1. Cu2Ir (Cmcm): MACE-MPA-0 (machine-learned potential) (remark: without LO-TO splitting) ω_max(Γ) 213 1/cm
2. SrCdSSe (R3m, No. 160): DFT-PBEsol (remark: without LO-TO splitting) ω_max(Γ) 218 1/cm
3. ScNi3B2 (P6/mmm, No. 191): DFT-PBEsol (remark: without LO-TO splitting) ω_max(Γ) 630 1/cm
4. Zr2V2SiGe (I4mm, No. 107): PET-OMat-S (machine-learned potential) (remark: without LO-TO splitting) ω_max(Γ) 354 1/cm
5. Rb2SnBr2I2 (I4/mmm, No. 139): DFT-PBEsol (remark: without LO-TO splitting) ω_max(Γ) 111 1/cm
6. Li2CuBiS4 (Pc, No. 7): PET-MAD-S 1.6 (machine-learned potential) (remark: without LO-TO splitting) ω_max(Γ) 367 1/cm
7. Mg6Cd2Zn4Te3Se9 (Pm, No. 6): PET-OMat-S (machine-learned potential) (remark: without LO-TO splitting) ω_max(Γ) 310 1/cm
8. RbF (Fm-3m), on the lattice of CsF: DFT-PBEsol (remark: without LO-TO splitting) ω_max(Γ) 72 1/cm [measured: unstrained RbF (Fm-3m): highest zone-centre phonon = 156 cm⁻¹ (far-infrared reflection)]